First-principles data

Crystal & Symmetry & Theory & Energy of formation [eV per atom] & observed \\
\hline
Y4(P2Se6)3 & P321 & DFT-HSE06 & -0.85 & - \\
FLi$_3$O & Pm-3m, No. 221 & DFT-r2SCAN & -2.04 & - \\
ordered Mg$_{0.75}$Zn$_{0.25}$Te & P-43m, No. 215 & r2SCAN+rVV10 & -0.89 & - \\
Mg$_6$N$_{16}$Ti$_9$ & P2, No. 3 & DFT-HSE06 & -1.41 & - \\
GaRu$_2$Zr & P4/mmm, No. 123 & DFT-r2SCAN & -0.60 & - \\
Cs$_2$O$_7$Sc$_4$ & P-31m, No. 162 & r2SCAN+rVV10 & -3.29 & - \\
B$_8$Hg$_2$Sc$_5$ & Immm, No. 71 & DFT-r2SCAN & -0.72 & - \\
Ca$_2$MgP$_3$Pt$_7$ & I-4m2, No. 119 & DFT-r2SCAN & -1.03 & - \\
CoZr$_2$ & I4/mcm, No. 140 & DFT-r2SCAN & -0.17 & formation enthalpy = -79.19 kJ/mol (298 K, direct synthesis calorimetry) \\
FN$_3$Pa$_2$ & P4$_2$/mcm, No. 132 & DFT-r2SCAN & -2.48 & - \\
orthorhombic barium digermanide & - & DFT-r2SCAN & -0.63 & - \\
manganese mononitride & F-43m, No. 216 & r2SCAN+rVV10 & -0.49 & - \\